Crystal & Symmetry & Case & measured & Functional & Remark & Theoretical band gap [eV] \\
\hline
L12 Pt$_{3}$Sn & Pm$\bar{3}$m, #221 & shear strain of +1.8% between the [110] and [001] directions & - & DFT-LDA & - & 0.00 \\
SbGa$_{3}$N$_{4}$ & Cm, #8 & - & - & r2SCAN-L & - & 1.33 \\
Ag2ZnSiS4 & Pc & at 6 GPa & Ag2ZnSiS4 (Pc) at ambient pressure: optical gap 3.28 eV (at an unstated temperature, by diffuse reflectance spectroscopy) & HSE06 hybrid DFT & - & 3.22 \\
InSb & Pmna & -3% uniaxial strain along [001] & unstrained InSb (ZnS type, F-43m): band gap 0.17 eV (298 K) & DFT (PBEsol) & - & 0.00 \\
Ga$_{5}$P$_{3}$As$_{2}$ & C2, #5 & -3% biaxial strain in (010), no Poisson relaxation & unstrained GaAs0.4P0.6 (alloy, F-43m): band gap 2.1 eV (300 K) & r2SCAN meta-GGA & - & 1.49 \\
LiScZr$_{2}$O$_{6}$ & R3, #146 & - & - & evGW@r2SCAN & - & 7.19 \\
Nd$_{2}$MnReGe$_{2}$ & P$\bar{4}$m2, #115 & - & - & PBEsol+DMFT & 4f levels left out & 0.00 \\
HfZrNi$_{8}$As$_{4}$ & Cmmm, #65 & ε$_{biax}$ = -2% in the (100) plane & - & r2SCAN meta-GGA & - & 0.00 \\
UAu$_{2}$ & Cmmm, #65 & ε$_{biax}$ = +1% in the (001) plane & - & r2SCAN meta-GGA & - & 0.00 \\
GaAlSe$_{2}$ & P$\bar{6}$m2, #187 & ε$_{biax}$ = -2% in the (0001) plane & - & rev-vdW-DF2 & - & 1.19 \\
CaCdNb4O12 & C2/m & -1% uniaxial strain along [010] & - & HSE06 hybrid DFT & - & 4.86 \\
RaO & P63mc & - & - & HSEsol & - & 2.22 \\
HfVO$_{4}$ & P$\bar{4}$2$_{1}$m, #113 & - & - & LDA+U & - & 0.60 \\
TaNbVN$_{3}$ & P3m1, #156 & ε$_{biax}$ = +1.5% in the (0001) plane & - & HSE06 hybrid DFT & - & 0.00 \\
Pt$_{10}$NiPd & P2/m, #10 & - & - & r2SCAN meta-GGA & - & 0.00 \\
NpCo$_{2}$Si$_{2}$ & I4/mmm, #139 & - & - & OFR2 & not the ground state & 0.00 \\
Ag2CO3 & P21/m & -0.75% uniaxial strain along [100] & unstrained Ag2CO3 (monoclinic, P21/m): band gap 2.36 eV (powder, UV-vis diffuse reflectance) & HSE06 hybrid DFT & - & 1.90 \\
SiCl$_{3}$ & R$\bar{3}$, #148 & P = 1 GPa & - & HSEsol & - & 6.16 \\
MgIn$_{7}$La$_{4}$Pt$_{2}$Li$_{2}$ & P1, #1 & ε$_{biax}$ = -0.5% in the (001) plane & - & HSE06 hybrid DFT & - & 0.00 \\
NbB$_{2}$ & R$\bar{3}$m, #166 & - & NbB2 (phase not stated): band gap 0 eV (metallic, no gap) & DFT (PBEsol) & - & 0.00 \\
BaPt$_{3}$Cu$_{2}$ & P6/mmm, #191 & uniaxial strain ε = +2.4% along [0001] & - & HSE06 hybrid DFT & - & 0.00 \\
S & Cmcm, #63 & P = 4.5 GPa & S (Fddd) at ambient pressure: band gap 2.6 eV (300 K) & r2SCAN meta-GGA & - & 1.07 \\
FeIr$_{4}$ & C2/m, #12 & ε$_{biax}$ = -3% in the (001) plane & - & HSE06 hybrid DFT & - & 0.00 \\
ZrIrCuAl & F$\bar{4}$3m, #216 & - & - & r2SCAN meta-GGA & - & 0.00 \\
Pb$_{4}$H$_{6}$Cl$_{10}$Si$_{4}$ & P$\bar{1}$, #2 & - & - & HSE06+D3(BJ) & - & 3.00 \\
HgS & Pnma, #62 & - & HgS (hexagonal, P3121): band gap 2.0 eV (300 K) & HSE06+D3 & - & 2.70 \\
SrLaCuS$_{3}$ & Cmcm, #63 & uniaxial strain ε = -0.8% along [010] & unstrained SrLaCuS3 (alloy, Pnma): band gap 1.86 eV (diffuse reflectance) & HSE06 hybrid DFT & - & 2.34 \\
Ag$_{2}$Al$_{2}$STe$_{3}$ & Pc, #7 & ordered P1 structure with 42% unlike-atom pairs & - & DFT-LDA & - & 0.89 \\
MnAu2Sn & Fm-3m & - & - & optB86b-vdW+SOC & - & 0.00 \\
Ni5Si & C2/m & on the lattice of Cu5Si & - & r2SCAN meta-GGA & - & 0.00 \\
Ga$_{6}$AlN$_{3}$As$_{4}$ & Imm2, #44 & shear strain of +1.12% between the [010] and [001] directions & - & DFT (PBEsol) & - & 0.00 \\
ZnSeO$_{4}$ & I4$_{1}$/a, #88 & uniaxial strain ε = -0.75% along [100] & - & HSE06+D3(BJ) & - & 4.18 \\